Computed values

We ran DFT (LDA) on lonsdaleite Si (strained +0.75% in shear between [11-20] and [0001]) and found that its hole effective mass (harmonic mean over directions) is 0.261 m0. In the lab, unstrained Si (Fd-3m) shows a hole mass of 0.52 m_e. We ran DFT (r2SCAN) on tetragonal CdN2Ti (space group I-42d, #122) and found that its elastic stiffness constant C13 is 130.5 GPa, its elastic stiffness constant C33 is 180.7 GPa, its elastic stiffness constant C44 is 67.95 GPa, its ν (Hill average) is 0.352, its longitudinal sound velocity vl (polycrystalline) is 6.218 km s⁻¹ and its shear sound speed (polycrystalline) is 2.970 km s⁻¹. We ran hybrid DFT (HSE06) on K2SI3Br3 (space group Fmm2) (+0.8% biaxial strain in the (001) plane) and found that its mean atomic volume is 36.2 A^3/atom. We ran DFT (r2SCAN) on orthorhombic CoO3Ti (space group Pnma, #62) and found that its mean atomic volume is 9.9 A^3/atom. In the lab, CoO3Ti (R-3) shows a volume of 10.27 Å³/atom (diffraction). We ran MACE-MPA-0 (machine-learned potential) on monoclinic Pd5Pt2 (space group C2/m, #12) and found that its enthalpy of formation is -0.02 eV atom⁻¹. We ran r²SCAN+rVV10 on α-GeSe (space group Pnma, #62) ((001) in-plane biaxial strain of -1.5%) and found that its longest Se bond length in the first coordination shell is 2.559 Å and its out-of-plane strain ε⊥ for the (001) orientation is 1.886 %. We ran rev-vdW-DF2 on PbTe (space group Cmcm) and found that its hole effective mass (harmonic mean over directions) is 0.173 m0. In experiments on PbTe (rock salt, Fm-3m), the hole mass is 0.2 m_e. When Pt3Ge (space group P63/mmc) is calculated with r²SCAN+rVV10, the mean atomic volume is 15.1 A^3/atom. When tetragonal Ge2Mn (space group I4/mmm, #139) is calculated with MS-B86bl, the mean atomic volume is 13.6 A^3/atom. When Mg4STe3 (space group P3m1) is calculated with WC, the hole effective mass (harmonic mean over directions) is 0.510 m0. When tetragonal AgAuCl6Cs2 (space group I4/mmm, #139) (+0.8% uniaxial deformation along [001]) is calculated with DFT-PBEsol, the min. optical phonon freq. at Γ (imag. as negative) is 36.61 cm-1. When AgCu2PS4 (space group I-42m) is calculated with MACE-MPA-0 (machine-learned potential), the bulk modulus K is 60 GPa. When Ba2Pd3O5 (space group Cmmm) is calculated with DFT (r2SCAN), the mean atomic volume is 16.0 A^3/atom. When tetragonal AsLiNa2Se4 (space group I-4, #82) is calculated with DFT-PBEsol, the strong-absorption onset (α = 10 μm⁻¹) is 2.036 eV, the optical reflectance for 589 nm light is 29.47 %, the real part of the complex refractive index at 589 nm is 3.275, the k (589 nm) is 0.548, the real part of the complex refractive index at 193 nm is 1.553 and the k (193 nm) is 1.370. We ran DFT-PBEsol on cubic Br6Cs2Te (space group Fm-3m, #225) (in the Cs2TeI6 lattice) and found that its elastic stiffness constant C11 is 5.01 GPa, its elastic stiffness constant C12 is -0.07 GPa, its elastic stiffness constant C44 is -0.26 GPa, its VRH shear modulus G is 1.87 GPa and its VRH-averaged elastic modulus E is 4.42 GPa. We ran DFT-PBEsol on monoclinic Se5Sn3TeZn3 (space group C2/m, #12) and found that its enthalpy of formation is -0.33 eV atom⁻¹.